Simulation summary

Pb2SeTe (R-3m) by DFT-PBE (remark: doubtful: it includes the strain energy of another functional's geometry) => formation energy -0.49 eV per atom
t-zirconium(IV) oxide, (100)-plane biaxial strain: -1.5% by rigid-ion Morse (force field) => volume 10.8 Å³ per atom [expt.: unstrained ZrO2 (P42/nmc): volume 11.13 Å³/atom (diffraction)]
AlTa (P4/mmm, tetragonal), -1% [001] uniaxial strain by DFT-PBE => lowest optical phonon at the zone centre (negative if imaginary) 213.2 cm⁻¹
Fe2PtPd (I4/mmm) by DFT-PBEsol => Drude plasma energy (along c) 5.916 eV, resistivity times mean free path, ρλ (mean over directions) 8.237 10⁻¹⁶ Ω m², resistivity times mean free path, ρλ (in the basal plane) 7.518 10⁻¹⁶ Ω m², resistivity times mean free path, ρλ (along c) 10.18 10⁻¹⁶ Ω m²
Mo2Ta (Fmmm, orthorhombic), (001) in-plane biaxial strain of +1.5%, no out-of-plane cell relaxation by DFT-PBE => density of states within about 0.2 eV of the Fermi level 0.553 states/eV per atom, energy relative to the unstrained cell 11.47 meV/atom, mean in-plane stress, positive in tension 7.360 GPa
VIn2PO8 (Amm2, orthorhombic), (001)-plane biaxial strain: +3.6% by rev-vdW-DF2 => volume 13.6 Å³ per atom
Ag7NaO4 (R-3m, rhombohedral) by mBJ => hole mass (harmonic mean over directions) 0.821 m_e
thorium oxide selenide (P4/nmm, tetragonal), using the ThOTe cell parameters by DFT-PBEsol (remark: doubtful) => mean electronic relative permittivity 8.386, long-wavelength refractive index (mean over directions) 2.896